Simulation summary

The Ge_B defect (site 3 of 3) in AlBAs2 (Cm) (1 out of 8) was studied in r2SCAN, where its calculated max. energy gap near EF equals 0.214 eV and its calculated occupied-unoccupied gap equals 0.000 eV. A (100) slab of MgMnBi2S4Br2 (C2/m) (12.5 Å thick film) was studied in HISS (remark: not the ground state), where its magnetic moment per atom equals 0.50 μB per atom. A (110) slab of Cr3Pd7 (C2/m) (14.9 Å thick film) was studied in r²SCAN+rVV10 (remark: not the ground state), where its DOS within ~0.2 eV of EF equals 0.994 states/eV per atom, its electron spin polarization in an energy window around EF equals 67.37 % and its maximum site-projected spin moment equals 3.743 μB. Within HSE06, BaAuGa2 (Cmcm) is found to have a calculated Eg of 0.00 eV. A (101) slab of RuNi2Al3 (P4/mmm) (8.4 Å thick film) was studied in PET-OMat-S (machine-learned potential), where its E_surf equals 2.31 J/m². Within HSE06, a (100) slab of Pd2PtGe2 (Cmc21) (3.8 Å thick film) is found to have a DOS within ~0.2 eV of EF of 0.461 states/eV per atom. The Ba_Sr defect in strontium stannate (Imma) (with 25% barium) was studied in SG4, where its calculated max. energy gap near EF equals 1.651 eV and its calculated occupied-unoccupied gap equals 1.651 eV. In experiments on undoped SrSnO3 (Pnma), the band gap is 4.1 eV. Sb substituting for Pb in a sheet of CaPb2O2Cl2 (1 in 10) was studied in HSE06, where its calculated max. energy gap near EF equals 2.293 eV, its calculated occupied-unoccupied gap equals 1.661 eV and its total spin magnetic moment of the cell equals 1 μB.